With PET-OMat-S+D3(BJ) (machine-learned potential), we obtain for MgSn2I6 (P-31m) a ΔH_f of -0.94 eV per atom.
Measurements on BaTiO3 (Pm-3m) find a band gap of 3.41 eV (thermal gap from high-temperature equilibrium conductivity (above 600 C), conductivity minimum vs PO2). With GW (G0W0@PBEsol), we obtain for cubic barium titanate (Pm-3m) a theoretical E_gap of 3.18 eV.
Calculations on a two-dimensional structure of ordered In0.5Ga0.5Se0.5Te0.5 (two layers, parallel, Se over a hollow) with PBE+D4 (remark: doubtful) yield an electron affinity χ of 3.74 eV.
With r²SCAN, we obtain for TiMoSeS (P3m1) a cell volume per atom of 15.7 Å³/atom.
Calculations on a sheet of WS2 (two layers, turned 180°, S over S) with PBE+D3(BJ) yield a lattice constant a of 3.156 Å, an average distance from each atom to its closest neighbor of 2.409 Å, a vertical distance between the top and bottom atoms of 9.805 Å and a center-to-center interlayer distance of 6.652 Å.
Calculations on a two-dimensional structure of HfSTe (two layers, turned 180°, Te over Te) with PBE yield a theoretical E_gap of 0.00 eV.
Calculations on Na2BiSbS3Te (Cm) (3 + 3 superlattice) with LDA yield a ΔH_f of -0.68 eV per atom.
In the lab, Zr (P63/mmc) shows a band gap of 0 eV (hexagonal, a metal, no gap). With PBEsol, we obtain for alpha-zirconium (P63/mmc) a theoretical E_gap of 0.00 eV.
With PBEsol, we obtain for Mg3O2Se (P-3m1) a ΔH_f of -1.96 eV per atom.
Calculations on a two-dimensional structure of BiSbSTe2 with r²SCAN+rVV10 (remark: doubtful) yield an IP of 6.27 eV.
Calculations on a sheet of ZrSSe (two layers, parallel, S over Zr) with PET-OMAD-S+D3(BJ) (machine-learned potential) yield a bilayer E_bind per unit area of 0.607 J/m2.
Calculations on YbRbSSe (R3m) with MACE-MPA-0 (machine-learned potential) yield a cell volume per atom of 31.2 Å³/atom.
Calculations on a two-dimensional structure of Sb2SeTe2 (two layers, turned 180°, Te over Se) with HSE06@PBE (remark: doubtful) yield an IP of 5.40 eV.
Calculations on ordered Hf0.5Zr0.5WN2 (P-6m2) (1 + 1 superlattice) with revPBE yield a D(E) averaged from about 0.4 eV below to about 0.4 eV above E_F of 0.187 states/eV per atom.
With PBEsol, we obtain for ordered LiTa0.5Nb0.5NCl (P-6m2) (3 + 3 superlattice) a D(E) averaged from about 0.4 eV below to about 0.4 eV above E_F of 0.414 states/eV per atom.
Experiment gives NiSn (phase not stated) a formation enthalpy of -62.7 kJ/mol, or -0.325 eV/atom (298 K). Calculations on NiSn (P63/mmc) with r²SCAN yield a ΔH_f of -0.21 eV per atom.
With LDA, we obtain for a two-dimensional structure of NbNI (remark: doubtful: it includes the strain energy of another functional's geometry) a ΔH_f of -0.61 eV per atom.
Experimentally, LiCl (Fm-3m) has a volume of 17.00 Å³/atom (diffraction). Calculations on rock salt lithium chloride with PET-MAD-S 1.6 (machine-learned potential) yield a cell volume per atom of 16.8 Å³/atom.
With PET-OMat-S (machine-learned potential), we obtain for ordered Mg0.25Zn0.25Cd0.5Te (Pmm2) (1 + 1 superlattice) a ΔH_f of -0.56 eV per atom.
With LDA, we obtain for ZrSnSe4 (P3m1) (remark: doubtful: the gap is so narrow that the bands may be inverted) a direction-averaged hole mass m_h (harmonic mean) of 0.471 mₑ.
In the lab, Ni (Fm-3m) shows a volume of 10.94 Å³/atom (diffraction). Calculations on hexagonal close-packed nickel with PET-OMat-S (machine-learned potential) yield a cell volume per atom of 10.8 Å³/atom.
Calculations on a two-dimensional structure of ScSbSe2Te with HSE06 yield a theoretical E_gap of 1.04 eV.
With revPBE+D3(BJ), we obtain for a two-dimensional structure of GaSe (gallium selenide) (two layers, turned 180°, Se over a hollow) an electron affinity χ of 3.87 eV.
With PBEsol+D3(BJ), we obtain for a two-dimensional structure of ordered In0.5Ga0.5Se a theoretical E_gap of 1.56 eV.